- fluorite-type LaH2 (Fm-3m), -1% biaxial strain in the (001) plane: GGA-PBEsol ρ_calc 5.390 g/cm3, average nearest-neighbor distance ⟨d_NN⟩ 2.416 Å, shortest H nearest-neighbour distance 2.416 Å, maximum first-shell H–neighbour separation r_max 2.416 Å, strain perpendicular to the (001) plane 1.156 % [measured: unstrained LaH2 (fcc, Fm-3m): density 5.14 g/cm³]
- Nb3TaP4 (C2): GGA-PBEsol ρ_calc 7.804 g/cm3, average nearest-neighbor distance ⟨d_NN⟩ 2.515 Å, a 4.689 Å, b 11.30 Å, unit cell dimension c 4.689 Å, cell angle beta (conventional cell) 90.18 degrees
- lithium nitrate (R-3c): r2SCAN meta-GGA ρ_calc 2.454 g/cm3, average nearest-neighbor distance ⟨d_NN⟩ 1.431 Å, a 4.664 Å, unit cell dimension c 14.86 Å, mean Li-site bond distance (CN = 6) 2.121 Å [measured: density 2.38 g/cm³ (hexagonal), a = 4.692, c = 15.22 Å]
- ZrGeC2 (P3m1): GGA-PBEsol ρ_calc 5.528 g/cm3, average nearest-neighbor distance ⟨d_NN⟩ 2.034 Å, a 3.446 Å, unit cell dimension c 5.489 Å, mean Ge-site bond distance (CN = 4) 2.046 Å
- 2H delafossite silver aluminium oxide: GGA-PBEsol ρ_calc 6.324 g/cm3, average nearest-neighbor distance ⟨d_NN⟩ 1.962 Å, a 2.882 Å, unit cell dimension c 12.18 Å, mean Al-site bond distance (CN = 6) 1.920 Å [measured: a = 2.896, c = 12.219 Å (diffraction)]
- antifluorite Na2Se (Fm-3m), +2% biaxial strain in the (001) plane: GGA-PBEsol ρ_calc 2.592 g/cm3, average nearest-neighbor distance ⟨d_NN⟩ 2.963 Å, shortest Na nearest-neighbour distance 2.963 Å, maximum first-shell Na–neighbour separation r_max 2.963 Å, strain perpendicular to the (001) plane -1.270 % [measured: unstrained Na2Se (Fm-3m): density 2.62 g/cm³ (298 K)]
- Co6WTi (P-6m2): GGA-PBEsol ρ_calc 10.99 g/cm3, average nearest-neighbor distance ⟨d_NN⟩ 2.439 Å, a 5.024 Å, unit cell dimension c 4.047 Å, mean Ti-site bond distance (CN = 12) 2.519 Å
- ZrVCSi (P4/mmm): GGA-PBEsol ρ_calc 5.538 g/cm3, average nearest-neighbor distance ⟨d_NN⟩ 2.336 Å, a 3.304 Å, unit cell dimension c 5.007 Å, mean V-site bond distance (CN = 6) 2.392 Å
- CuAgGe2 (P-3m1): GGA-PBEsol ρ_calc 7.716 g/cm3, average nearest-neighbor distance ⟨d_NN⟩ 2.506 Å, a 3.868 Å, unit cell dimension c 5.259 Å, mean Ge-site bond distance (CN = 6) 2.602 Å
- GeO2 (Fm-3m): GGA-PBEsol ρ_calc 6.379 g/cm3, average nearest-neighbor distance ⟨d_NN⟩ 2.068 Å, a 4.776 Å, minimum nearest-neighbour distance for Ge 2.068 Å [measured: GeO2 (α): density 6.239 g/cm³]
- TiIrCoAl (P4mm): GGA-PBEsol ρ_calc 10.33 g/cm3, average nearest-neighbor distance ⟨d_NN⟩ 2.542 Å, a 2.964 Å, unit cell dimension c 5.966 Å, mean Ir-site bond distance (CN = 14) 2.773 Å
- Nb3VN4 (P-6m2): GGA-PBEsol ρ_calc 7.908 g/cm3, average nearest-neighbor distance ⟨d_NN⟩ 2.166 Å, a 2.890 Å, unit cell dimension c 11.20 Å, mean Nb-site bond distance (CN = 6) 2.202 Å